## BaSrNi₂Pb₆ [Amm2, #38]
PBEsol results
mean atomic volume: 27 Å3/atom

## VW₃Cr₄ [P4/mmm, #123]
r2SCAN+rVV10 results
mean atomic volume: 13 Å3/atom

## L12 PtNi₃
MEAM (force field) results
mean atomic volume: 12 Å3/atom

## Ca₃PClIBr [Pmmm, #47]
PBEsol results
mean atomic volume: 29 Å3/atom

## Pt₂PdCu₃ [P4/mmm, #123]
r2SCAN results
mean atomic volume: 13 Å3/atom

## In₂AlAs₃ [C2, #5]
PET-OMat-S+D3(BJ) (machine-learned potential) results
mean atomic volume: 26 Å3/atom

## BaSrBi [P4/nmm]
PBEsol results
mean atomic volume: 41 Å3/atom

## MgLa₃Ce₃Sn [P4̄m2, #115]
PET-OMat-S (machine-learned potential) results
mean atomic volume: 30 Å3/atom

## LaIrSn [P-62m]
PBEsol results
mean atomic volume: 22 Å3/atom

## ZrIn₂Al [I4/mmm, #139]
r2SCAN+D3(BJ) results
mean atomic volume: 20 Å3/atom

## HfSc₅Ru₈In₂ [P2/m, #10]
PBEsol results
mean atomic volume: 16 Å3/atom

## Ti₃CoNi₂ [Immm, #71]
r2SCAN results
mean atomic volume: 13 Å3/atom

## Ce6CoSn2 [P-62m]
PBEsol results
mean atomic volume: 25 Å3/atom

## Ruddlesden-Popper distrontium titanate [I4/mmm, #139]
PBEsol results
mean atomic volume: 13 Å3/atom
lab value: volume 13.58 Å³/atom (diffraction)

## In₃Ga [Pm3̄m, #221]
PET-OMAD-S (machine-learned potential) results
mean atomic volume: 24 Å3/atom

## NaLi₇ [Im3̄m, #229]
mBEEF results
mean atomic volume: 21 Å3/atom

## IrGe [Pnma]
r2SCAN results
mean atomic volume: 16 Å3/atom
lab value: volume 15.37 Å³/atom (diffraction)

## CdPbHg₆Se₈ [Pm, #6]
PBEsol results
mean atomic volume: 30 Å3/atom

## NaLiTe [P4/nmm, #129]
r2SCAN results
mean atomic volume: 25 Å3/atom
lab value: NaLiTe (Pnma): volume 25.07 Å³/atom (diffraction)

## strontium monotelluride (SrTe) [P6₃/mmc, #194]
PBEsol results
mean atomic volume: 37 Å3/atom

## Y4N2BrCl5 [Cm]
r2SCAN results
mean atomic volume: 23 Å3/atom

## MgCu₂I₄ [I4̄2m, #121]
PBEsol results
mean atomic volume: 31 Å3/atom

## Mg₃Pt₄Zn [Fmmm, #69]
MACE-MPA-0 (machine-learned potential) results
mean atomic volume: 15 Å3/atom

## Ga₄AlIn₃As₄Sb₄ [Cm, #8]
PET-OMAD-S (machine-learned potential) results
mean atomic volume: 28 Å3/atom